Calculated properties

At the PET-MAD-S 1.6+D3(BJ) (machine-learned potential) level, ScSbI6 (R3, #146) shows an energy of formation of -1.18 eV/atom.
According to PBEsol, PbZn5S3Se3 (Cm) has a calculated smallest direct gap of 1.504 eV.
According to MS2, RuMn3O8 (Pm, #6) (+0.8% [100] uniaxial strain) (remark: not the ground state) has a net moment of 0.75 μB/atom.
According to LDA, LiPO2 (P4mm) has a hole mass (harmonic mean over directions) of 0.849 m_e.
At the PBE+U level, FeReO5 (P4/n, #85) shows a volume of 14.2 Å³/atom.
At the HSE06 level, TiSiO4 (P2, #3) (biaxial ε_∥ = -1.5%, (001) plane) shows a calculated smallest direct gap of 5.833 eV.
At the PBEsol level, a free-standing 2D crystal of In3Se2S (strained +0.5% along both in-plane axes) (remark: doubtful) shows an ionization energy of 6.16 eV.
At the PBEsol level, ZnMnS2 (P3m1, #156) shows a calculated band gap of 0.17 eV.
At the PBE level, B2SbAs (P-4m2, #115) shows a density of 5.641 g/cm³, a mean distance to the nearest neighbour of 2.158 Å, a lattice constant a of 3.563 Å, a lattice constant c of 5.061 Å and a mean distance from the B site to its 4 nearest neighbours of 2.187 Å.
At the WC level, Co3ZnF8 (P2/m, #10) (uniaxial strain ∥ [010]: +3%, transverse dimensions constant) shows a net moment of 0.75 μB/atom.
At the PBE level, MnFePtNi (Pmmm, #47) shows a net moment of 1.81 μB/atom.
At the rSCAN level, HfTiO4 (Pmmm) shows a volume of 11.4 Å³/atom.
According to PBEsol, HfIr3 (Pm-3m, #221) has a density of states within about 0.2 eV of the Fermi level of 0.719 states/eV per atom and a mean Fermi velocity of 4.841 10⁵ m/s.
According to SCAN, Au3AsSe3 (R3c) has a mean electron mass of 0.26 m_e.
According to PET-MAD-S 1.6 (machine-learned potential), YAlN2 (R-3m) (remark: without LO-TO splitting) has a top optical phonon of 673 cm-1.
At the r2SCAN+D3(BJ) level, trigonal Se (P3_221, #154) shows a lattice constant c of 5.021 Å, a density of 4.856 g/cm³, a mean distance to the nearest neighbour of 2.383 Å, a shortest distance from Se to its first shell of neighbours of 2.383 Å and a longest distance from Se to its first shell of neighbours of 2.383 Å. In experiments on it, a = 4.366, c = 4.954 Å (γ, A8, 298 K) and the density is 4.819 g/cm³ (hexagonal, 293 K).
At the vdW-DF-cx level, Sn2Si6C5Ge3 (P3m1, #156) ([1-100]–[0001] shear strain: +3%) shows a density of states within about 0.4 eV of the Fermi level of 0.164 states/eV per atom.
At the rigid-ion Morse (force field) level, 2H-CuAlO2 (P63/mmc) (-2% biaxial strain in the (0001) plane) shows a volume of 9.5 Å³/atom. As measured, unstrained CuAlO2 (P63/mmc) has a volume of 9.99 Å³/atom (diffraction).
According to PBEsol+D3(BJ), SnGeO4 (Cmmm, #65) (biaxial ε_∥ = +1%, (001) plane) has an energy relative to the unstrained cell of 2.130 meV/atom and a mean in-plane stress, positive in tension of 2.994 GPa.
At the PBEsol level, InGa2PAs2 (I-4m2) shows an energy of formation of -0.27 eV/atom.
At the PBEsol level, CsCuBr3 (C2221) (-1% biaxial strain in the (010) plane) shows a calculated band gap of 0.20 eV. In experiments on unstrained CsCuBr3 (orthorhombic, face-sharing octahedral dimers, C2221), the band gap is 1.8 eV (powder, 300 K, diffuse reflectance UV-Vis).
According to PBEsol, KRbMn2F6 (Fm-3m, #225) (+2.25% biaxial strain in (001), no Poisson relaxation) has a calculated smallest direct gap of 2.758 eV.
According to PBEsol, SmRu3Si2 (P6/mmm, #191) has a calculated band gap of 0.00 eV.
At the r2SCAN level, cubic SnTe shows a bulk modulus of 44 GPa. In the lab, it shows a bulk modulus of 42 GPa (NaCl type, mean cation polyhedral modulus, equals crystal's by symmetry).
At the PBEsol level, K3NbO8 (I-42m, #121) (biaxial ε_∥ = +3.6%, (100) plane) shows a volume of 15.7 Å³/atom.
According to PBEsol, SiGe3C4 (P-43m, #215) (+2% [001] uniaxial strain) has a lowest optical phonon at the zone centre (negative if imaginary) of 209.2 cm⁻¹, a mean electronic relative permittivity of 7.851 and a long-wavelength refractive index (mean over directions) of 2.802.
At the PBE level, Na2Si2O5 (I4_1/a, #88) shows a mean electron mass of 0.52 m_e.
At the MACE-MPA-0 (machine-learned potential) level, Ag2ZnO2 (P2_1/c, #14) shows a volume of 15.1 Å³/atom.
According to PBE, Pb2ZrRuO6 (C2/m, #12) has an energy of formation of -1.74 eV/atom.
At the SCAN level, double perovskite Cs2AgAsCl6 (Fm-3m) (+2.4% uniaxial strain along [001]) shows a calculated smallest direct gap of 2.507 eV.
According to PBEsol, Al8As7Sb (Pm, #6) (biaxial ε_∥ = +2%, (001) plane) (remark: doubtful) has a mean electronic relative permittivity of 10.12 and a long-wavelength refractive index (mean over directions) of 3.181.
At the PBEsol level, GeSiO4 (P6_3mc, #186) (under an applied pressure of 10 GPa) shows a lattice constant a of 5.359 Å, a lattice constant c of 8.744 Å, a density of 2.515 g/cm³, a mean distance to the nearest neighbour of 1.603 Å, a shortest distance from Ge to its first shell of neighbours of 1.696 Å and a longest distance from Ge to its first shell of neighbours of 1.696 Å.